Relaxed structures from a DFT study of AlP (F-43m) with S on 3.12% of the P sites (7.6×10²⁰ cm⁻³); periodic array of neutral dopants, at the undoped r2SCAN lattice

They can include metastable forms, forms that only their symmetry keeps from distorting, and reference structures, such as a clean host or a free molecule. Many lattices were held, and may come from another functional.

A doped cell (32 Al, 31 P and 1 S atoms), relaxed in r2SCAN on the undoped crystal's lattice:
64
Lattice="10.9567 0 0 0 10.9567 0 0 0 10.9567" pbc="T T T"
Al 0.002 0.001 0.007
Al 2.743 2.743 0.008
Al 5.482 5.481 -0.001
Al 8.22 8.219 -0.001
P 1.372 1.372 1.368
P 6.851 1.372 1.369
P 4.112 4.111 1.369
P 9.59 4.111 1.368
P 1.372 6.85 1.369
P 6.85 6.851 1.368
P 4.112 9.59 1.367
P 9.59 9.589 1.369
Al 2.742 0.001 2.729
Al 0.001 2.742 2.729
Al 5.48 2.745 2.739
Al 2.746 5.479 2.74
Al 8.219 5.482 2.737
Al 5.482 8.219 2.737
Al 10.955 8.221 2.74
Al 8.222 10.955 2.739
P 4.105 1.362 4.113
P 9.595 1.382 4.113
P 1.362 4.104 4.114
P 6.85 4.111 4.108
P 4.111 6.849 4.108
P 9.59 6.851 4.108
P 1.382 9.595 4.114
P 6.851 9.59 4.108
Al 2.781 2.781 5.438
Al 10.918 10.918 5.437
Al 5.49 0.001 5.476
Al 8.211 2.742 5.476
Al 0.002 5.489 5.476
Al 5.479 5.479 5.473
Al 2.743 8.211 5.476
Al 8.221 8.221 5.473
S 1.371 1.372 6.846
P 6.85 1.371 6.847
P 9.596 4.105 6.836
P 6.851 6.85 6.847
P 1.372 6.85 6.847
P 4.105 9.595 6.837
P 4.106 4.105 6.857
P 9.595 9.595 6.857
Al 8.21 0.001 8.217
Al 5.49 2.742 8.217
Al 2.743 5.49 8.218
Al 8.222 5.479 8.22
Al 0.001 8.21 8.217
Al 5.48 8.221 8.22
Al 10.919 2.781 8.256
Al 2.782 10.919 8.257
P 4.105 1.382 9.58
P 9.596 1.362 9.58
P 1.382 4.105 9.58
P 6.852 4.111 9.586
P 9.59 6.849 9.586
P 4.111 6.852 9.586
P 1.362 9.595 9.579
P 6.849 9.589 9.586
Al 8.222 2.745 10.954
Al 10.955 5.479 10.954
Al 2.745 8.222 10.954
Al 5.48 10.955 10.954
